First-principles data

GGA-PBE gives Mo₄TaTi (space group No. 38) (uniaxially strained by +0.8% along [001]) a longest Ti–X distance (X = first-shell neighbor) of 3.213 Å and a mean lateral strain ε_lat of -0.263 %.

PET-OMat-S (machine-learned potential) gives Zn₂La (space group No. 191) (+0.75% shear, axes [11̄00] and [0001]) a total energy per atom referenced to zero strain of 0.042 meV atom⁻¹ and a shear component of the stress tensor of 0.082 GPa.

HSE06@PBE predicts that GaInSSe (space group No. 160) has a computed Eg (direct) of 1.345 eV.

GLLB-SC predicts that WMoO₆ (space group No. 99) (remark: doubtful) has an effective mass of electrons of 0.36 m0.

GGA-PBE gives Pb₂Fe₂MnLu₁₂ (space group No. 139) a maximum spin magnetic moment on a single atom of 0.040 Bohr magnetons.

MACE-MPA-0 (machine-learned potential) gives MoWTiTa (space group No. 59) (uniaxially strained by -1.5% along [100]) a total energy per atom referenced to zero strain of 3.076 meV atom⁻¹ and a uniaxial stress σ (positive in tension) of -3.925 GPa.

DFT-LDA gives InVTe3 (space group P3m1) (-2% biaxial strain in the (0001) plane) a total magnetic moment per atom of 0.40 μB per atom.

Experiment gives LaCoO3 (R-3c) a band gap of 0.3 eV (at an unstated temperature, by optical conductivity). PBE+U gives LaCoO3 (space group Imma) (no spin) a computed Eg of 1.36 eV.

As measured, CaTe (Fm-3m) has a volume of 31.93 Å³/atom (diffraction). PET-OMat-S (machine-learned potential) predicts that rock-salt CaTe (space group Fm-3m) has a V/N of 32.8 A^3/atom.

PET-OMAD-S (machine-learned potential) gives ZnCdSe₂ (space group No. 156) a V/N of 25.2 A^3/atom.

GGA-PBE predicts that Sn₂ZnCaLi₄ (space group No. 166) has a V/N of 19.9 A^3/atom.

GGA-PBEsol predicts that PbSi₃CGe₃ (space group No. 160) (pressurized to 6 GPa) has a DOS within ~0.2 eV of EF of 0.244 states/eV per atom.